First-principles data

We ran r2SCAN meta-GGA on HfFe₂Si₂ [I4/mmm] and found that its largest atomic moment is 2.51 μB, its magnetisation is 0.00 T, its size of the spin polarisation at Fermi level is 0.0 % and its lead of parallel spins over the best other order is -18 meV per magnetic atom.

We ran r2SCAN meta-GGA on SrPuN₂ [R3̄m] and found that its largest atomic moment is 3.78 μB, its magnetisation is 0.71 T and its lead of parallel spins over the best other order is 5 meV per magnetic atom.

We ran r2SCAN meta-GGA on PaHg₃ [Fm3̄m] and found that its largest atomic moment is 1.22 μB, its magnetisation is 0.00 T, its size of the spin polarisation at Fermi level is 0.0 % and its lead of parallel spins over the best other order is -20 meV per magnetic atom.

When MnV₂O₇ [P312] is calculated with r2SCAN+U, the largest atomic moment is 2.58 μB, the magnetisation is 0.00 T and the lead of parallel spins over the best other order is -0.5 meV per magnetic atom.

When iron oxyfluoride [Pmmn] is calculated with r2SCAN+rVV10, the largest atomic moment is 3.83 μB, the magnetisation is 0.00 T and the lead of parallel spins over the best other order is -195 meV per magnetic atom. In the lab, FeOF (tetragonal, P42/mnm) shows an ordered moment of 4.8 μB (for Fe, neutron diffraction).

When gamma′-trinickel aluminide is calculated with DFT (PBE), the largest atomic moment is 0.28 μB, the magnetisation is 0.19 T, the size of the spin polarisation at Fermi level is 63 % and the lead of parallel spins over the best other order is 7 meV per magnetic atom. In experiments on it, the ordered moment is 0.075 μB (cubic Cu3Au type (L1_2), for Ni, magnetisation) and the saturation moment per atom is 0.0563 μB (magnetization measurement).

When TiNb₃S₆ [P6₃22] is calculated with DFT-LDA, the largest atomic moment is 0.62 μB, the magnetisation is 0.07 T, the size of the spin polarisation at Fermi level is 98 % and the lead of parallel spins over the best other order is 12 meV per magnetic atom.

When WFeP2 [P63/mmc] is calculated with r2SCAN meta-GGA, the largest atomic moment is 1.79 μB, the magnetisation is 0.00 T, the size of the spin polarisation at Fermi level is 0.0 % and the lead of parallel spins over the best other order is -13 meV per magnetic atom.

We ran DFT (PBE) on La₂AlGe [I4̄m2] and found that its largest atomic moment is 0.13 μB, its magnetisation is 0.03 T, its size of the spin polarisation at Fermi level is 17 % and its lead of parallel spins over the best other order is 11 meV per magnetic atom.

When U₂CoSb₄ [P4̄m2] is calculated with r2SCAN meta-GGA, the largest atomic moment is 2.32 μB, the magnetisation is 0.00 T and the size of the spin polarisation at Fermi level is 0.0 %. When UCo0.5Sb2 (alloy, P4/nmm) is measured, the saturation moment per atom is 0.3171 μB (1.9 K, spontaneous magnetization along the easy axis).

We ran r2SCAN meta-GGA on Li₂TiS₂ [P3̄m1] and found that its largest atomic moment is 1.38 μB and its magnetisation is 0.00 T.

When Tb₂YNi₂ [C2/m] is calculated with r2SCAN meta-GGA (remark: 4f moments left out), the largest atomic moment is 0.07 μB, the magnetisation is 0.04 T, the size of the spin polarisation at Fermi level is 13 % and the lead of parallel spins over the best other order is 10 meV per magnetic atom.

When Ba₃Gd₄O₉ [R3] is calculated with r2SCAN meta-GGA, the largest atomic moment is 6.84 μB, the magnetisation is 0.00 T and the lead of parallel spins over the best other order is -3 meV per magnetic atom.

We ran r2SCAN meta-GGA on Ca₂GdNbO₆ [P2₁] and found that its largest atomic moment is 6.86 μB, its magnetisation is 0.00 T and its lead of parallel spins over the best other order is -1 meV per magnetic atom.

We ran r2SCAN meta-GGA on Rb₅GdO₄ [P2₁/m] (remark: the magnetic order is undecided) and found that its largest atomic moment is 6.81 μB, its magnetisation is 0.35 T and its lead of parallel spins over the best other order is 0.0 meV per magnetic atom.

We ran r2SCAN meta-GGA on Ti4CrSn3 [P-31m] and found that its largest atomic moment is 2.72 μB, its magnetisation is 0.07 T, its size of the spin polarisation at Fermi level is 31 % and its lead of parallel spins over the best other order is 17.5 meV per magnetic atom.

When nickel dioxide [P4₂/mnm] is calculated with r2SCAN meta-GGA, the largest atomic moment is 0.29 μB, the magnetisation is 0.18 T and the lead of parallel spins over the best other order is 7 meV per magnetic atom.

We ran r2SCAN meta-GGA on MoCoNi₂ [I4/mmm] and found that its largest atomic moment is 1.29 μB, its magnetisation is 0.00 T, its size of the spin polarisation at Fermi level is 0.0 % and its lead of parallel spins over the best other order is -49 meV per magnetic atom.

We ran r2SCAN meta-GGA on L21 Cu₂MnAl and found that its largest atomic moment is 3.73 μB, its magnetisation is 0.86 T, its size of the spin polarisation at Fermi level is 9 % and its lead of parallel spins over the best other order is 96 meV per magnetic atom. Measurements on it find an ordered moment of 4 μB (Heusler, for Mn) and a saturation magnetisation of 0.912 T (low temperature, T to 0 K).

When Mn₄Cu₃As₄ [I4̄2m] is calculated with r2SCAN meta-GGA, the largest atomic moment is 3.95 μB, the magnetisation is 0.00 T, the size of the spin polarisation at Fermi level is 0.0 % and the lead of parallel spins over the best other order is -173 meV per magnetic atom.

We ran r2SCAN meta-GGA on Mn₇Al₁₀Pb₂ [P4/nmm] (remark: the magnetic order is undecided) and found that its largest atomic moment is 3.14 μB, its magnetisation is 0.00 T, its size of the spin polarisation at Fermi level is 0.0 % and its lead of parallel spins over the best other order is -32 meV per magnetic atom.

When CsCo₃O₆ [P3̄1m] is calculated with r2SCAN meta-GGA, the largest atomic moment is 0.79 μB, the magnetisation is 0.00 T and the lead of parallel spins over the best other order is -29 meV per magnetic atom.

When VNi₅ [C2/m] is calculated with r2SCAN meta-GGA (remark: the magnetic order is undecided), the largest atomic moment is 0.56 μB, the magnetisation is 0.32 T, the size of the spin polarisation at Fermi level is 10 % and the lead of parallel spins over the best other order is 0.0 meV per magnetic atom.

We ran r2SCAN meta-GGA on Fe3AsP2 [P21/c] and found that its largest atomic moment is 1.49 μB, its magnetisation is 0.00 T and its size of the spin polarisation at Fermi level is 0.0 %.